When ScAlTa2O8 (Cmmm) is calculated with MACE-MPA-0 (machine-learned potential) (remark: without LO-TO splitting), the top zone-centre optical mode is 784 1/cm. We ran SevenNet-l3i5 (machine-learned potential) on CaAu (Cmcm) (remark: without LO-TO splitting) and found that its top zone-centre optical mode is 174 1/cm. When TiZrNi (I4mm) is calculated with DFT (PBEsol) (remark: without LO-TO splitting), the top zone-centre optical mode is 265 1/cm. We ran SevenNet-0+D3(BJ) (machine-learned potential) on zircon-type LuVO4 (I41/amd) (remark: without LO-TO splitting) and found that its top zone-centre optical mode is 888 1/cm. When it is measured, the highest zone-centre phonon is 900 cm⁻¹ (single crystal, polarized micro-Raman spectroscopy). When Li2GeMoN4 (I-4) ((001) biaxial strain, ε∥ = +2%, ε⊥ = 0) is calculated with DFT (r2SCAN) (remark: without LO-TO splitting), the top zone-centre optical mode is 919 1/cm. We ran PET-MAD-S 1.6+D3(BJ) (machine-learned potential) on InScN2 (I-42d) (remark: without LO-TO splitting) and found that its top zone-centre optical mode is 605 1/cm. When VNb5N6 (P-62m) is calculated with PET-OMat-S (machine-learned potential) (remark: without LO-TO splitting), the top zone-centre optical mode is 654 1/cm. When ferruccite (NaBF4) (Cmcm) (at p = 1.5 GPa) is calculated with DFT (r2SCAN) (remark: without LO-TO splitting), the top zone-centre optical mode is 1115 1/cm. We ran DFT (PBEsol) on anatase-type ZrO2 (I41/amd) (+1.2% biaxial strain in the (110) plane) (remark: without LO-TO splitting) and found that its top zone-centre optical mode is 617 1/cm. Measurements on unstrained ZrO2 (monoclinic, P21/c) find a highest zone-centre phonon of 757 cm⁻¹ (highest Raman-active mode, Raman spectroscopy). When CH4 (C2/c) (at p = 8 GPa) is calculated with rVV10 (remark: without LO-TO splitting), the top zone-centre optical mode is 3168 1/cm. We ran hybrid DFT (HSE06) on Cd2HgZnTe4 (P3m1) (sheared by +6.75% between the [0001] and [11-20] axes) (remark: without LO-TO splitting) and found that its top zone-centre optical mode is 176 1/cm. When Zn3Mg2STe4 (R3m) (at the lattice parameters of Cd3Mg2STe4) is calculated with hybrid DFT (HSE06) (remark: without LO-TO splitting), the top zone-centre optical mode is 322 1/cm. We ran hybrid DFT (HSE06) on ZrMnCoGe (F-43m) (ε_biax = +3% in the (001) plane) (remark: without LO-TO splitting) and found that its top zone-centre optical mode is 278 1/cm. We ran DFT (r2SCAN) on Pt3Si2 (R-3m) (at the lattice parameters of Co3Si2) (remark: without LO-TO splitting) and found that its top zone-centre optical mode is 703 1/cm. We ran MACE-MPA-0 (machine-learned potential) on Hf2V3Ag (R-3m) (remark: without LO-TO splitting) and found that its top zone-centre optical mode is 242 1/cm. When PdZn2 (Fm-3m) is calculated with MACE-MPA-0 (machine-learned potential) (remark: without LO-TO splitting), the top zone-centre optical mode is 165 1/cm. When BaRh2O6 (P-31m) is calculated with DFT (r2SCAN) (remark: without LO-TO splitting), the top zone-centre optical mode is 672 1/cm. We ran DFT (r2SCAN) on CsHS (I4/m) (remark: without LO-TO splitting) and found that its top zone-centre optical mode is 2539 1/cm. We ran DFT (r2SCAN) on MoSi2-type Ti2Zn (remark: without LO-TO splitting) and found that its top zone-centre optical mode is 287 1/cm. We ran hybrid DFT (HSE06) on TiTaMg2 (P4/mmm) (remark: doubtful; without LO-TO splitting) and found that its top zone-centre optical mode is 264 1/cm. We ran PET-OMat-S (machine-learned potential) on Rb2ScCl5 (P4/mmm) (remark: without LO-TO splitting) and found that its top zone-centre optical mode is 303 1/cm. When HP1-SiS2 (P21/c) (at p = 2 GPa) is calculated with PET-OMAD-S+D3(BJ) (machine-learned potential) (remark: without LO-TO splitting), the top zone-centre optical mode is 602 1/cm. When SiS2 (bulk chain structure of edge-sharing tetrahedra, Ibam) at ambient pressure is measured, the highest zone-centre phonon is 630 cm⁻¹ (Raman). We ran DFT (PBEsol) on m-LaNbO4 (ε_biax = -1.2% in the (001) plane) (remark: without LO-TO splitting) and found that its top zone-centre optical mode is 785 1/cm. In experiments on unstrained LaNbO4 (monoclinic fergusonite, C2/c), the highest zone-centre phonon is 803.4 cm⁻¹ (powder, 300 K, Raman spectroscopy). When LiZn2AlO4 (I-42m) is calculated with r2SCAN+D3(BJ) (remark: without LO-TO splitting), the top zone-centre optical mode is 718 1/cm. When HgZn3Se2Te2 (R3m) (under uniaxial strain of -1% in the [1-100] direction) is calculated with DFT (r2SCAN) (remark: without LO-TO splitting), the top zone-centre optical mode is 221 1/cm. We ran hybrid DFT (HSE06) on TaAu5 (Cmmm) (remark: without LO-TO splitting) and found that its top zone-centre optical mode is 143 1/cm. We ran DFT (r2SCAN) on B2Al4P3As3 (P3m1) (remark: without LO-TO splitting) and found that its top zone-centre optical mode is 652 1/cm. We ran DFT (LDA) on InGa3P3Sb (P3m1) (remark: without LO-TO splitting) and found that its top zone-centre optical mode is 373 1/cm. We ran DFT (r2SCAN) on Sc2TiB6 (P6/mmm) (remark: without LO-TO splitting) and found that its top zone-centre optical mode is 846 1/cm. When MoCu2 (I4/mmm) is calculated with hybrid DFT (HSE06) (remark: without LO-TO splitting), the top zone-centre optical mode is 223 1/cm. We ran DFT (r2SCAN) on GeSi3C6 (Cm) (at p = 10 GPa) (remark: without LO-TO splitting) and found that its top zone-centre optical mode is 1103 1/cm. We ran DFT (r2SCAN) on In3AlP3As (Cm) (at the lattice parameters of In3AlP3Sb) (remark: without LO-TO splitting) and found that its top zone-centre optical mode is 380 1/cm.